{"compound": "tetragonal TaRhNiLi", "space_group": "I-4m2, No. 119", "method": "DFT-PBEsol", "bulk modulus [GPa]": 183}
{"compound": "tetragonal vanadyl phosphate", "space_group": "P4/nmm, No. 129", "experiment": "VPO5 (Pnma): volume = 11.87 Å³/atom (diffraction)", "method": "r2SCAN+D3(BJ)", "volume [Å³ per atom]": 11.4}